Computed values

Within rVV10, Pt2Si (platinum silicide) [No. 139] is found to have a formation energy per atom of -0.62 eV/atom. In experiments on Pt2Si (I4/mmm), the formation enthalpy is -213.4 kJ/mol.
Within r2SCAN meta-GGA, Nd10OSe14 [No. 142] is found to have a formation energy per atom of -2.30 eV/atom.
Within r2SCAN meta-GGA, rock-salt PbSe [No. 225] is found to have a formation energy per atom of -0.68 eV/atom. Experimentally, it has a formation enthalpy of -0.51 eV/atom (298.15 K, mean of electrochemical cell and calorimetry values).
C15 Cu2Mg was studied in DFT (PBE), where its formation energy per atom equals -0.15 eV/atom. Experiment gives it a formation enthalpy of -35.1 kJ/mol, or -0.121 eV/atom (cubic, 298 K).
Within DFT-LDA, L12 Cu3Pt is found to have a formation energy per atom of -0.13 eV/atom. In the lab, it shows a formation enthalpy of -43.2 kJ/mol, or -0.112 eV per atom.
γ-tungsten oxide (W18O49) was studied in r²SCAN+D4, where its formation energy per atom equals -2.32 eV/atom. As measured, it has a formation enthalpy of -13800 kJ/mol (monoclinic).
Within r²SCAN+D4, the Ce-Pt compound CePt [No. 63] is found to have a formation energy per atom of -1.18 eV/atom. Experimentally, it has a formation enthalpy of -207.6 kJ/mol (298 K, high temperature calorimetry).
Ag2PdO2 (silver palladium oxide) [No. 71] was studied in DFT (PBE), where its formation energy per atom equals -0.19 eV/atom.